Hf$_{2}$TaAlC$_{3}$ [R3m, no. 160]
functional: MS-PBEl
N(E) within ~0.4 eV of E$_{F}$: 0.346 states/eV per atom

Ca$_{2}$Al$_{3}$Si$_{4}$ [P2$_{1}$, no. 4]
functional: PBEsol
N(E) within ~0.4 eV of E$_{F}$: 0.373 states/eV per atom

SrNi$_{4}$O$_{8}$ [R$\bar{3}$m, no. 166]
functional: PBEsol
N(E) within ~0.4 eV of E$_{F}$: 0.647 states/eV per atom
near-E$_{F}$ spin polarization: 45.24 %
largest single-site spin moment (m$_{max}$): 0.994 μ_B

Pt$_{2}$NiCu$_{5}$ [Pbam, no. 55], neutral point defect Cu$_{Pt}$, 32-atom cell
functional: r²SCAN
N(E) within ~0.4 eV of E$_{F}$: 0.655 states/eV per atom

Mg5ZnGa2 [P63/mmc], In substituting for Zn, 1 in 6
functional: r²SCAN
remark: doubtful
N(E) within ~0.4 eV of E$_{F}$: 0.249 states/eV per atom

L12 NbRu3 [Pm-3m], Pb substituting for Ru, 1 in 24
functional: r²SCAN
N(E) within ~0.4 eV of E$_{F}$: 0.980 states/eV per atom

Sr$_{2}$Pd$_{6}$BSi [R$\bar{3}$m, no. 166], point defect La$_{Sr}$, 1 in 8
functional: r²SCAN+SOC
N(E) within ~0.4 eV of E$_{F}$: 0.397 states/eV per atom

Nb4Mo3Rh [Pmmm], W substituting for Mo (14-fold site), 1 in 12
functional: r²SCAN+SOC
N(E) within ~0.4 eV of E$_{F}$: 0.631 states/eV per atom

L10 NiPt [P4/mmm]
functional: vdW-DF2
N(E) within ~0.4 eV of E$_{F}$: 1.525 states/eV per atom
near-E$_{F}$ spin polarization: -23.27 %
largest single-site spin moment (m$_{max}$): 0.562 μ_B
observed: Ni0.5Pt0.5 (alloy, Fm-3m): ordered moment 0.28 μB (for Ni, magnetic diffuse neutron scattering)

NbMo11Al4 [Amm2], Ga substituting for Al (next to 11 Mo and 1 Nb), 1 in 8
functional: PBEsol
N(E) within ~0.4 eV of E$_{F}$: 0.417 states/eV per atom

CaPd$_{2}$Au$_{10}$ [P$\bar{1}$, no. 2]
functional: HSE12s
N(E) within ~0.4 eV of E$_{F}$: 0.262 states/eV per atom

SrPd$_{4}$In [F$\bar{4}$3m, no. 216]
functional: MS1
N(E) within ~0.4 eV of E$_{F}$: 0.445 states/eV per atom

WMoIr3Co3 [P-6m2], Fe substituting for Co, 1 in 9
functional: PBEsol
N(E) within ~0.4 eV of E$_{F}$: 0.780 states/eV per atom
near-E$_{F}$ spin polarization: 2.34 %
M$_{tot}$ per cell: 2.53 μ_B
largest single-site spin moment (m$_{max}$): 0.432 μ_B

Sn$_{4}$GeSi$_{3}$ [R3m, no. 160], neutral point defect v$_{Si}$ (next to 3 Ge and 1 Si), 32-atom cell
functional: PBEsol
remark: doubtful: the average over energy may be far from the value at the Fermi level itself, and can even change the other way
N(E) within ~0.4 eV of E$_{F}$: 0.247 states/eV per atom

FeRhNi$_{2}$ [P4/mmm, no. 123], point defect Cu$_{Fe}$, 25% Cu
functional: PBEsol
N(E) within ~0.4 eV of E$_{F}$: 1.203 states/eV per atom
near-E$_{F}$ spin polarization: -9.04 %
M$_{tot}$ per cell: 14.82 μ_B
largest single-site spin moment (m$_{max}$): 2.817 μ_B

Pt3Al [Pm-3m], Ti substituting for Pt, 16.7% Ti
functional: r²SCAN
N(E) within ~0.4 eV of E$_{F}$: 0.715 states/eV per atom

Sn$_{2}$Si$_{5}$C$_{6}$Ge [Cm, no. 8], point defect Ga$_{Si}$ (site 2 of 5), 20% Ga
functional: r²SCAN+rVV10+SOC
N(E) within ~0.4 eV of E$_{F}$: 0.150 states/eV per atom

PtPdNi$_{3}$ [C2/m, no. 12], neutral point defect v$_{Ni}$ (next to 7 Ni, 2 Pd and 3 Pt), 30-atom cell
functional: PBEsol
N(E) within ~0.4 eV of E$_{F}$: 1.512 states/eV per atom
near-E$_{F}$ spin polarization: -50.93 %
M$_{tot}$ per cell: 15.88 μ_B
largest single-site spin moment (m$_{max}$): 0.811 μ_B

La$_{2}$Pd$_{3}$AuAs$_{4}$ [P$\bar{4}$m2, no. 115]
functional: PBEsol
N(E) within ~0.4 eV of E$_{F}$: 0.367 states/eV per atom

ZrNiSi [Pnma, no. 62]
functional: r²SCAN+SOC
N(E) within ~0.4 eV of E$_{F}$: 0.429 states/eV per atom

Hf$_{2}$TaS$_{2}$Se$_{4}$ [P3m1, no. 156], neutral point defect v$_{Se}$ (site 4 of 4), 36-atom cell
functional: HSE06+D3(BJ)
N(E) within ~0.4 eV of E$_{F}$: 0.106 states/eV per atom

Au$_{3}$Cu [Pmmn, no. 59]
functional: r²SCAN
N(E) within ~0.4 eV of E$_{F}$: 0.281 states/eV per atom

Nb4N5 [I4/m], P substituting for N (4-fold site), 5% P
functional: HSE12
N(E) within ~0.4 eV of E$_{F}$: 0.163 states/eV per atom

Sc$_{3}$Au$_{2}$Ga$_{4}$ [C2/m, no. 12], point defect Zn$_{Ga}$ (next to 1 Au and 2 Ga), 1 in 16
functional: HSE06
N(E) within ~0.4 eV of E$_{F}$: 0.345 states/eV per atom